First-principles data

* Ba2TaPbO6 [P4/mmm]: MS-PBEl volume per atom 16 Å³/atom
* Ti2Nb5 [C2/m]: DFT-HSE06 volume per atom 18 Å³/atom
* C18H10Cl2O2Se2 [P-1], at 2 GPa: rVV10 volume per atom 10 Å³/atom
* Ca8Te3SeH8 [C2/m]: DFT-PBEsol volume per atom 18 Å³/atom
* InB3NP3 [Pm]: SOGGA volume per atom 13 Å³/atom
* CrCo12Sn3 [P4/mmm]: DFT-PBEsol (remark: doubtful) volume per atom 12 Å³/atom
* In2Ga2AlSb5 [C2]: DFT-HSE06 volume per atom 31 Å³/atom
* KSc2NbO6 [R3]: DFT (LDA) volume per atom 12 Å³/atom
* BeSe2 [Pnnm]: r²SCAN-L volume per atom 18 Å³/atom
* A15 V3Al, +0.5% biaxial strain in the (001) plane: DFT-PBEsol volume per atom 13 Å³/atom
* Co3Zn2B2 [Cmmm], no spin: HISS volume per atom 9 Å³/atom
* NiFe3O6 [Cmmm], -1.5% uniaxial strain along [001]: DFT-r2SCAN volume per atom 10 Å³/atom
* CoNi3Cu2 [P-3m1]: DFT-r2SCAN volume per atom 11 Å³/atom
* CaH2 [Fm-3m]: OFR2 volume per atom 13 Å³/atom; vs measured: CaH2 (Pnma): volume = 12.23 Å³/atom (293 K, diffraction)
* HgSb2 [P-3m1]: DFT-r2SCAN volume per atom 30 Å³/atom
* Be2Hg3SSe4 [I-4m2]: DFT-PBEsol volume per atom 23 Å³/atom